Computed values

Formula	Symmetry	System	Theory	Remark	Calculated band gap Eg [eV]	measured
DyAcSi	Pnma, no. 62	-	r²SCAN	4f levels left out	0.00	-
PbZr3Si4O16	C222	-	HSE	-	3.91	-
LiTl2InCl6	I4/m, no. 87	-	HSE	-	4.20	-
RbIrGe	P4/nmm	-	GGA-PBE	-	0.00	-
BaMg2Sb2	P-3m1, no. 164	-	HSE	-	1.36	-
TlCuBeSe2	Pmc21	-	HSE	-	1.60	-
K5ZnP2	R-3m	-	r²SCAN	-	0.00	-
Na3YCl6	P-31c, no. 163	-	r2SCAN+rVV10	-	5.63	-
FeOCl-type ZrNCl	-	-	HSE	-	2.91	ZrNCl (R-3m): band gap = 2.5 eV
Li7AlTa2O10	P-1	-	GW (G0W0@r2SCAN)	-	7.41	-
Pb2Al2O5	Ima2, no. 46	-	HSE	-	1.66	-
KBa2AlTe4	I-42m, no. 121	-	HSE	-	2.42	-
Ca2PI	R-3m, no. 166	-	HSE	-	2.41	-
ThGeSe	P4/nmm, no. 129	-	r2SCAN+rVV10	-	0.00	-
Cs2Ge2O3	I2_13, no. 199	-	r2SCAN+rVV10	-	1.84	-
In(HCO2)2(OH)	I-42d, no. 122	-	DD-r2SCANH with spin-orbit coupling	-	8.68	-
AuSe	C2/m	-	r2SCAN+D4	-	0.46	AuSe (α, C2/m): band gap = 0.6 eV (bulk)
Li2SnF6	P4_2/mnm, no. 136	-	r²SCAN	-	6.22	-
Cs2KRhF6	Fm-3m, no. 225	-	HSE	-	4.69	-
LaLuSeS2	Pnma, no. 62	-	HSE	-	2.43	-
IrTe	P63/mmc	-	GGA-PBE	-	0.00	-
RbAl(HPO3)2	P-3m1, no. 164	-	DD-r2SCANH with spin-orbit coupling	-	8.81	-
Ra2ZnP2	Ibam, no. 72	-	HSE	-	1.27	-
La2LuScO6	R3, no. 146	-	HSE	-	5.52	-
Ca2PdH4	I4/mmm	-	HSE	-	0.61	-
Rb2LiYF6	Fm-3m	-	HSE	-	9.35	-
Sc3Te4Cl	C2/m	-	HSE	-	0.74	-
Ni3Cu2Sb6	P-3m1	-	r²SCAN	-	0.00	-
CeTh2O6	I4/mmm	-	r²SCAN	-	2.07	-
Zn2ThGe4O12	P4/nbm, no. 125	-	HSE	-	4.49	-
LuFe2SiC	Cmcm	no spin	r²SCAN	-	0.00	-
Pr3PtP2	Cmcm, no. 63	-	r²SCAN	4f levels left out	0.00	-